Task: estimate the PBE result for a sheet of SnBiSbTe$_4$.
Answer: electron affinity χ 4.4 eV

Q: What does LDA give for a (100)-oriented LiP$_5$ surface (space group #33) (5.2 Å film)?
A: The electron affinity χ is 4.1 eV.

Task: estimate the PBEsol result for a (110)-oriented Mg$_4$ZnO$_5$ surface (space group #87) (14.2 Å film).
Answer: electron affinity χ 2.3 eV

Task: estimate the PBEsol result for a (110)-oriented chromium(III) vanadate-III surface (9.2 Å film).
Answer: electron affinity χ 4.7 eV

Task: estimate the PBE result for the (11-20) surface of SnSi2Ge3 (space group P3m1) (6.1 Å film, hydrogen-capped).
Answer: electron affinity χ 3.2 eV

Q: What does PBE+D3 give for a (100)-oriented beta-gallium sesquioxide surface (18.2 Å film)?
A: The electron affinity χ is 5.0 eV.
As measured, it has an electron affinity of 4 eV (single crystal, (100) face, photoemission spectroscopy).

Task: estimate the PBE+D3(BJ) result for a sheet of skippenite (Bi2Se2Te) (space group R-3m) (3 layers).
Answer: electron affinity χ 4.8 eV

Q: What does r²SCAN give for a sheet of rucklidgeite (PbBi2Te4) (space group R-3m) (2 layers)?
A: The electron affinity χ is 4.3 eV.